Calculated properties

compound	symmetry	system	functional	remark	result	lab value
CdCoC2O6	R-3	neutral point defect V_O, 40 atoms per supercell	DFT-r2SCAN	-	theoretical widest gap near the Fermi level 1.432 eV; theoretical gap between filled and empty levels 1.432 eV	-
AgSe3I	Pmna	-	DFT-HSE06	-	theoretical widest gap near the Fermi level 2.491 eV; theoretical gap between filled and empty levels 2.491 eV	-
RbSbTe2	R-3m	-	mBJ	-	theoretical widest gap near the Fermi level 1.086 eV; theoretical gap between filled and empty levels 1.086 eV	-
Zr3Si5C8	P3m1	point defect Ge_C (site 5 of 8), 1 of 24 replaced	DFT-HSE06	-	theoretical widest gap near the Fermi level 1.088 eV; theoretical gap between filled and empty levels 1.088 eV	-
GaAl2P3	P31m	-	optB88-vdW	-	theoretical widest gap near the Fermi level 1.738 eV; theoretical gap between filled and empty levels 1.738 eV	-
Sr2TlSbO6	R-3	neutral O vacancy, 30-atom cell	HISS	-	theoretical widest gap near the Fermi level 1.468 eV; theoretical gap between filled and empty levels 1.468 eV	-
Y2Sc4AlN7	R-3m	-	MGGAC	-	theoretical widest gap near the Fermi level 0.667 eV; theoretical gap between filled and empty levels 0.667 eV	-
InS	Pnnm	-	DFT-HSE06	-	theoretical widest gap near the Fermi level 2.185 eV; theoretical gap between filled and empty levels 2.185 eV	band gap 2.07 eV (β, orthorhombic, indirect)
Ba2InTaO6	Fm-3m	Sc substituting for Ba, 1 in 8	GW (G0W0@r2SCAN)	-	theoretical widest gap near the Fermi level 4.133 eV	-
Hg2Zn3Se2Te3	Cm	neutral Te interstitial, 30-atom cell	DFT-r2SCAN	-	theoretical widest gap near the Fermi level 0.523 eV; theoretical gap between filled and empty levels 0.523 eV	-
LiBa2AgP2	P-6m2	-	r2SCAN+rVV10	-	theoretical widest gap near the Fermi level 0.771 eV; theoretical gap between filled and empty levels 0.771 eV	-
Al2B3N5	Imm2	point defect Ga_B (site 2 of 2), 1 of 15 replaced	DFT-HSE06	-	theoretical widest gap near the Fermi level 4.509 eV; theoretical gap between filled and empty levels 4.509 eV	-
M'-YTaO4	P2/c	point defect Ir_Y, 1 of 4 replaced	DFT-HSE06	-	theoretical widest gap near the Fermi level 3.515 eV; theoretical gap between filled and empty levels 3.515 eV	YTaO4 (P2/c): optical gap 5.1 eV (at an unstated temperature, from absorption and luminescence, on a powder)
BaH2Ni3V2O10	R-3m	point defect Fe_Ni, 1 of 6 replaced	DFT-HSE06	not the ground state	theoretical widest gap near the Fermi level 2.314 eV; theoretical gap between filled and empty levels 2.314 eV; net spin moment of the cell 14 μB; largest spin moment on one atom 3.495 μB	-
ZrSnPtS6	Cm	neutral point defect V_Sn, 36 atoms per supercell	DFT (LDA)	-	theoretical widest gap near the Fermi level 0.593 eV; theoretical gap between filled and empty levels 0.593 eV	-
In4AlP4As	Imm2	-	DFT-HSE06	-	theoretical widest gap near the Fermi level 1.526 eV; theoretical gap between filled and empty levels 1.526 eV	-
Ca2Al2O5	Ima2	point defect Ag_Al (6-fold site), 12.5% Ag-doped	HISS	doubtful	theoretical widest gap near the Fermi level 3.330 eV	-
Mg3Zn3S4Se2	Cm	point defect As_Se (next to 2 Mg and 2 Zn), 1 of 6 replaced	GW (G0W0@r2SCAN)	doubtful	theoretical widest gap near the Fermi level 1.624 eV	-
alpha-PbO	P4/nmm	point defect Ir_Pb, 1 of 16 replaced	DD-r2SCANH	-	theoretical widest gap near the Fermi level 1.631 eV; theoretical gap between filled and empty levels 1.631 eV; net spin moment of the cell 1 μB	undoped PbO (litharge (α, tetragonal), P4/nmm): band gap 1.9 eV
AlVO4	P2/c	-	PBEsol+U	-	theoretical widest gap near the Fermi level 1.983 eV; theoretical gap between filled and empty levels 1.983 eV	-
AlAsSe3	C2/m	neutral point defect V_Se (next to 2 Al and 1 As), 30 atoms per supercell	r2SCAN+D3(BJ)	-	theoretical widest gap near the Fermi level 1.075 eV; theoretical gap between filled and empty levels 0.194 eV	-
BaSbAsO6	P312	neutral O vacancy, 27-atom cell	DFT-HSE06	-	theoretical widest gap near the Fermi level 3.510 eV; theoretical gap between filled and empty levels 3.510 eV	-
cubic MgO2	-	point defect In_Mg, 12.5% In-doped	MS1	-	theoretical widest gap near the Fermi level 3.781 eV; theoretical gap between filled and empty levels 0.000 eV	MgO2 (Pa-3): optical gap 4.41 eV (nanostructure, UV-Vis absorption)
Sr3SiO	Pnma	point defect Sn_Si, 1 of 8 replaced	DFT-HSE06	-	theoretical widest gap near the Fermi level 0.773 eV; theoretical gap between filled and empty levels 0.773 eV	undoped Sr3SiO (Pnma): band gap 0.84 eV (powder, diffuse reflectance)
Li4RuH6	R-3c	neutral Li vacancy (8-fold site), 44-atom cell	DFT-r2SCAN	-	theoretical widest gap near the Fermi level 2.128 eV; theoretical gap between filled and empty levels 0.272 eV	-
Pb7S2Se3Te2	P-1	neutral Pb vacancy (next to 1 S and 5 Se), 28-atom cell	DFT-HSE06	-	theoretical widest gap near the Fermi level 1.084 eV; theoretical gap between filled and empty levels 0.000 eV	-
CsBi2Br7	P-1	Pb substituting for Bi (site 2 of 2), 1 in 8	DD-r2SCANH	-	theoretical widest gap near the Fermi level 2.816 eV; theoretical gap between filled and empty levels 1.534 eV; net spin moment of the cell 1 μB; largest spin moment on one atom 0.197 μB	-
Cd3Zn5Te8	Cm	-	SOGGA	-	theoretical widest gap near the Fermi level 0.678 eV; theoretical gap between filled and empty levels 0.678 eV	-
Li2ClBr	I-42d	-	DD-r2SCANH	-	theoretical widest gap near the Fermi level 8.406 eV; theoretical gap between filled and empty levels 8.406 eV	-
CaSn2S5	Pmmn	neutral point defect Sn_i, 32 atoms per supercell	HSE06+D3(BJ)	-	theoretical widest gap near the Fermi level 0.497 eV; theoretical gap between filled and empty levels 0.497 eV	-
fluorite CaF2	-	point defect Cr_Ca, 1 of 8 replaced	DFT-r2SCAN	doubtful	theoretical widest gap near the Fermi level 3.034 eV	undoped CaF2 (Fm-3m): band gap 12.1 eV
CsScS2	R-3m	neutral point defect V_S, 28 atoms per supercell	AM05	doubtful: the moment doesn't fit the electron count, so bands are partly filled on this k-mesh	theoretical widest gap near the Fermi level 1.734 eV; theoretical gap between filled and empty levels 0.000 eV	-